DFT results

With LMBJ, we obtain for Hg3BiClI2 (space group Pm) (on the lattice of Cd3BiClI2) a theoretical band gap of 0.00 eV.

Calculations on ZnGa2Se4 (space group P-42m) with PET-OMAD-S+D3(BJ) (machine-learned potential) yield a volume of 22.4 Å³ per atom.

Calculations on Nb₂TaB₆ (space group R3̄m) with DFT (LDA) yield an energy of formation of -0.78 eV per atom.

With DFT-PBEsol, we obtain for Cu₃CsS₂ (space group C2/m) an energy of formation of -0.51 eV per atom.

With PET-MAD-S 1.6 (machine-learned potential), we obtain for HfTa₂C₂Si (space group I4mm) a bulk modulus of 189 GPa.

With DFT-r2SCAN, we obtain for AlIn₄PAs₄ (space group Imm2) (pressurized to 1.5 GPa) a theoretical band gap of 0.78 eV.

With DFT-r2SCAN, we obtain for TaHf₃C (space group Pm3̄m) a lowest optical phonon at the zone centre (negative if imaginary) of 99.68 cm⁻¹.

With GFN1-xTB (tight binding), we obtain for Bi₂SnSe₂Te₂ (space group R3m) (+1.6% equibiaxial strain in (0001), other strain components zero) (remark: without LO-TO splitting) a top optical phonon of 197 cm⁻¹.

With DFT-PBEsol, we obtain for Ta₂BaAs₂O₁₁ (space group R3̄m) (-1.2% (112̄0) biaxial strain) (remark: without LO-TO splitting) a top optical phonon of 1055 cm⁻¹.

Calculations on zinc-blende CdS (space group F-43m) (-1% uniaxial strain along [001]) with r2SCAN+D3(BJ) yield a volume of 24.9 Å³ per atom. As measured, unstrained CdS (F-43m) has a volume of 24.81 Å³/atom (diffraction).

Calculations on B4N2PAs (space group P3m1) (at 3 GPa) with DFT-PBEsol yield a lowest optical phonon at the zone centre (negative if imaginary) of 128.1 cm⁻¹.

With DFT-HSE06, we obtain for PbB₂Se₄ (space group I422) a theoretical smallest direct gap of 2.815 eV.

With DFT-r2SCAN, we obtain for ordered Li₃Sb₀.₂₅As₀.₇₅ (space group Pm3̄m) a volume of 15.0 Å³ per atom.

Calculations on ZnCd₅SeS₃Te₂ (space group Cm) with DFT-PBEsol (remark: without LO-TO splitting) yield a top optical phonon of 293 cm⁻¹.

Calculations on Ac₂Cs₂SeS₃ (space group Pm) (uniaxially strained by -0.8% along [100]) with DFT-HSE06 yield a theoretical band gap of 3.41 eV.

With DFT-r2SCAN, we obtain for Fr2Na2TeSe (space group Imma) a mean distance from Se to its 4 nearest neighbours of 2.978 Å.